Calculated properties

Q: What does SevenNet-0 (machine-learned potential) give for GdScO3 (P3m1) (remark: without LO-TO splitting)?
A: The highest zone-center phonon frequency is 559 cm-1.
Experiment gives GdScO3 (Pnma) a highest zone-centre phonon of 669 cm⁻¹ (single crystal, polarized Raman scattering at room temperature).

Task: estimate the PBEsol result for YCd₂InO₅ (P6₃/mmc).
Answer: bulk modulus 130 GPa